Formula & Space group & observed & Method & Remark & Result \\
\hline
Li3LaTe3 & R-3 & - & r2SCAN+rVV10 & - & hull distance 34 meV/atom; cohesive energy 3.77 eV per atom; mass density 4.38 g/cm³; spin-orbit-corrected formation energy per atom -1.390 eV per atom \\
CdH2SBr2 & Cmc21 & - & r2SCAN+rVV10 & - & Cd-site V_zz 4.22 ×10²¹ V/m²; EFG asymmetry parameter η at the Cd site 0.51; H-site V_zz 1.90 ×10²¹ V/m²; EFG asymmetry parameter η at the H site 0.08; absolute value of the nuclear quadrupole coupling constant of hydrogen 0.131 MHz; highest NQR transition frequency for H 0.101 MHz \\
K3NaOsO6 & R-3c & - & r2SCAN meta-GGA & - & average volume per atom 15.8 Å^3/atom \\
Bi2O(SeO4)2 & P-1 & - & r2SCAN meta-GGA & - & hull distance 0.0 meV/atom; cohesive energy 3.69 eV per atom; mass density 6.18 g/cm³; spin-orbit-corrected formation energy per atom -0.906 eV per atom \\
D022 MoNi3 & - & - & r2SCAN meta-GGA & metallic, and in good metals electrons carry most of the heat & κ_e (Wiedemann–Franz, 300 K) 37 W/mK; B/G ratio 2.51; longitudinal wave velocity 6.33 km s⁻¹; transverse elastic wave velocity v_t 3.23 km s⁻¹; Debye sound velocity v_D 3.62 km s⁻¹; θ_Debye 477 K; amorphous limit of the lattice thermal conductivity 1.4 W/mK \\
Tl3VBr7 & C2 & - & r2SCAN+U+rVV10 & - & Tl 6s PDOS per atom integrated over occupied states 1.8; centroid of the occupied Tl 6s PDOS (E_F = 0) -4.38 eV; Tl 6p PDOS per atom integrated over occupied states 0.9; V 3d PDOS per atom integrated over occupied states 3.5; centroid of the occupied V 3d PDOS (E_F = 0) -2.42 eV; Br 4p PDOS per atom integrated over occupied states 5.3 \\
Ag3ZrTe4 & P-43m & - & r2SCAN+rVV10 & - & R(450 nm) 35 %; R(550 nm) 26 %; R(633 nm) 20 %; R(650 nm) 19 % \\
K2InSn2Cl7 & Imm2 & - & r2SCAN+rVV10 & - & K-site V_zz 1.59 ×10²¹ V/m²; EFG asymmetry parameter η at the K site 0.46; absolute value of the nuclear quadrupole coupling constant of potassium 2.33 MHz; highest NQR transition frequency for K 1.20 MHz; In-site V_zz -1.14 ×10²¹ V/m²; EFG asymmetry parameter η at the In site 0.64 \\
Yb(NH2)2 & I41/amd & - & r2SCAN meta-GGA & - & hyperbolic spectral bandwidth Δ(ħω) 0.00 eV; ⟨ε_2^inter⟩ (800–2500 nm) 1.7 \\
Ti6Fe5Zn & Immm & - & r2SCAN meta-GGA & - & formation energy from the elements -0.20 eV per atom \\
fluorite ThO2 & - & band gap 5.4 eV (fluorite (cubic), single crystal, spectroscopic ellipsometry) & HSE06 hybrid DFT & - & calculated electronic band gap 6.12 eV \\
Ra2H2S & P-3m1 & - & HSE06 hybrid DFT & - & calculated minimum direct band gap 3.35 eV; calculated band-gap energy (incl. SOC) 3.26 eV; calculated direct gap E_g,dir with spin-orbit coupling included 3.26 eV \\